{"formula": "h-BN", "case": "+1% uniaxial strain along [1-100]", "xc": "vdW-DF-cx", "remark": "without LO-TO splitting", "highest phonon wavenumber at q = 0 (without LO–TO splitting) [1/cm]": 1368, "measured": "unstrained BN (hexagonal, AA' stacking, P63/mmc): highest zone-centre phonon = 1366 cm⁻¹ (Raman spectroscopy)"}